Computed values

Q: What does non-SCC DFTB (tight binding) give for beta-cristobalite silica in I-42d?
A: The volume is 14.1 Å³ per atom.
When SiO2 (P3121) is measured, the volume is 12.56 Å³/atom (diffraction).

Task: estimate the GW (G₀W₀@PBE) result for zinc-blende CdS in F-43m (-2.25% biaxial strain in the (111) plane).
Answer: calculated smallest direct gap 1.902 eV
In experiments on unstrained CdS (zincblende, F-43m), the band gap is 2.4 eV (300 K, direct).

Task: estimate the PET-OMAD-S (machine-learned potential) result for hcp magnesium in P63/mmc (remark: without LO-TO splitting).
Answer: top optical phonon 251 cm⁻¹
In the lab, it shows a highest zone-centre phonon of 7.23 THz (hcp, 290 K, Γ3+ mode, from force-constant fit to measured phonon data).

Q: What does HSEsol give for ordered YSc0.5In0.5N2 in P4mm?
A: The calculated band gap is 1.39 eV.

Task: estimate the DFT (PBE) result for LiAg3 in Pm-3m (remark: doubtful: the cell and its end members may not have kept one structure).
Answer: energy of mixing from Li and Ag in the Fm-3m structure -144.9 meV/atom

Q: What does DFT (PBEsol) give for indium nitride ((0001) biaxial strain, ε = +1.5%)?
A: The volume is 15.7 Å³ per atom.
Measurements on unstrained InN (P63mc) find a volume of 15.39 Å³/atom (diffraction).

Task: estimate the r2SCAN meta-GGA result for tantalum diarsenide in I4/mmm.
Answer: resistivity times mean free path, ρλ (mean over directions) 7.564 10⁻¹⁶ Ω m², resistivity times mean free path, ρλ (in the basal plane) 7.493 10⁻¹⁶ Ω m², resistivity times mean free path, ρλ (along c) 7.710 10⁻¹⁶ Ω m², Poisson's ratio (Hill average) 0.261, longitudinal speed of sound in a polycrystal 4.938 km/s and transverse speed of sound in a polycrystal 2.807 km/s

Q: What does MEAM (force field) give for AuCd-type MoPt ((010) biaxial strain, ε = +0.75%)?
A: The energy relative to the unstrained cell is 2.579 meV/atom and the mean in-plane stress, positive in tension is 3.600 GPa.